First-principles data

KAg2Cl3 in Immm, no. 71 / GAM / atomic volume 27.9 Å³ per atom
Ag2CdGeTe2Se2 in C2, no. 5, (100) biaxial strain, ε = -1.5% / MS2 / theoretical lowest direct band-gap energy E_dir 0.173 eV
KMgZnBO3Br2 in R3, no. 146 / HSE06 hybrid DFT / theoretical Eg 5.53 eV
InNbF6 in Fm-3m, no. 225 / DFT (PBEsol) (remark: without LO-TO splitting) / highest-frequency Γ mode without LO–TO splitting 658 cm⁻¹
Pb2GeSn in R-3m / DFT (PBEsol) / bulk modulus 37 GPa
MgLuYAl in F-43m / DFT (PBEsol) / mean density of states in a window of roughly ±0.2 eV centred on EF 0.553 states/eV per atom / average electron speed at the Fermi level 3.959 10⁵ m/s / Voigt–Reuss–Hill shear modulus 38.16 GPa / modulus of elasticity (Hill average) 94.56 GPa / C11 82.67 GPa / C12 49.16 GPa
Ga2BAs3 in Imm2 / r2SCAN meta-GGA (remark: without LO-TO splitting) / highest-frequency Γ mode without LO–TO splitting 605 cm⁻¹
KAlTe2 in I4/mcm, no. 140 / BEEF-vdW / ω_max(Γ) of the simulation cell 328.7 cm⁻¹
NaCl-type BaSe / GW (G₀W₀@PBEsol) / theoretical lowest direct band-gap energy E_dir 3.297 eV; vs measured: smallest direct gap 3.66 eV (NaCl type, single crystal, 2 K, direct gap at X point)
Ag in Fm-3m, no. 225, (111) biaxial strain, ε = +3% / PET-MAD-S 1.6 (machine-learned potential) / energy relative to the unstrained structure 13.08 meV per atom / average of the two in-plane principal stresses (tension taken as positive) 3.640 GPa
Ba2CoZnN in P4/mmm, no. 123 / DFT-LDA / mean density of states in a window of roughly ±0.2 eV centred on EF 0.510 states/eV per atom
CsKCdO2 in C2/m, no. 12 / r2SCAN meta-GGA / lowest zone-centre optic mode frequency (negative when imaginary) 41.00 cm⁻¹
MgScGe2 in P4/mmm, no. 123 / MACE-MPA-0 (machine-learned potential) / C44 27.17 GPa / νH 0.341 / vL (polycrystal) 4.664 km s⁻¹ / transverse sound velocity vt of the polycrystalline aggregate 2.289 km s⁻¹ / Debye temperature ΘD from the average sound velocity 288.7 K
FePtPdCu in F222, no. 22 / PBEsol+DMFT / largest long-lived d-shell local moment in the paramagnetic state 2.880 μ_B / instantaneous d-shell moment (maximum over sites) 3.010 μ_B
roquesite (CuInS2) / WC / formation energy -0.52 eV per atom; vs measured: formation enthalpy -222 kJ/mol (give or take 0.034, from 902 to 1,110 K, by Knudsen-cell mass spectrometry)
In4AlP4Sb in Imm2 / PET-OMAD-S (machine-learned potential) / Voigt–Reuss–Hill shear modulus 27.23 GPa / modulus of elasticity (Hill average) 71.21 GPa / νH 0.307 / Vickers hardness HV from an empirical formula 4.112 GPa / vL (polycrystal) 4.568 km s⁻¹ / transverse sound velocity vt of the polycrystalline aggregate 2.409 km s⁻¹
2H-MoTe2 in P6_3/mmc, no. 194 / rVV10 (remark: without LO-TO splitting) / highest-frequency Γ mode without LO–TO splitting 273 cm⁻¹; vs measured: highest zone-centre phonon 290 cm⁻¹ (micro-Raman)
Au2InAlS2Se2 in P1, no. 1 / HSE06 hybrid DFT / formation energy -0.54 eV per atom
LaY2C3O9F3 in Amm2 / r2SCAN meta-GGA / crystallographic density Dx 4.492 g/cc / nearest-neighbor distance averaged over all atoms 1.613 Å / length of lattice vector a 4.823 Å / unit cell dimension b 12.22 Å / lattice constant c 6.947 Å / average distance from La to its 11 nearest neighbors 2.585 Å
LuZnGa2 in P4/mmm / HSE06 hybrid DFT / formation energy -0.47 eV per atom
Na2CdSiS2Se2 in Fmm2, no. 42 / r2SCAN meta-GGA (remark: without LO-TO splitting) / highest-frequency Γ mode without LO–TO splitting 490 cm⁻¹
Sn6SSe4Te in P3m1, on the lattice of Ge6SSe4Te / r2SCAN meta-GGA (remark: doubtful: it relaxed to a cell whose proportions differ from the given one's by over 8%) / theoretical Eg 0.00 eV
Hf2Sn in Cmmm, no. 65 / WC / theoretical Eg 0.00 eV
Ca2HgF6 in Immm, +1.2% biaxial strain in the (001) plane / DD-RSH-CAM / theoretical lowest direct band-gap energy E_dir 8.708 eV
GeSi2 in P-3m1, no. 164, (0001) biaxial strain, ε = +0.5% / WC / energy relative to the unstrained structure 0.636 meV per atom / average of the two in-plane principal stresses (tension taken as positive) 0.999 GPa
SiGe in P-6m2, at 6 GPa / PBEsol on HSE06 bands+SOC (remark: doubtful) / Tr(μh)/3 at T = 300 K 6504 cm²/Vs / hole mobility perpendicular to the c axis at 300 K 8349 cm²/Vs
Ru3Co2Al5 in P2/m, no. 10 / MACE-MPA-0 (machine-learned potential) / atomic volume 12.9 Å³ per atom
YGaO3 in R-3c, no. 167 / MACE-MPA-0+D3(BJ) (machine-learned potential) / formation energy -2.89 eV per atom
Ni2CuZn5 in I4/mmm, no. 139 / DFT (PBEsol) / formation energy -0.17 eV per atom
SrCaGe2Se4 in P2/m, no. 10 / DD-r2SCANH / theoretical Eg 2.12 eV
Sn2GePb5 in Cmm2, no. 35, (001) biaxial strain, ε = +2% / HSE03 / atomic volume 38.4 Å³ per atom
K3Sb in P63/mmc / DFT (PBEsol) (remark: without LO-TO splitting) / highest-frequency Γ mode without LO–TO splitting 132 cm⁻¹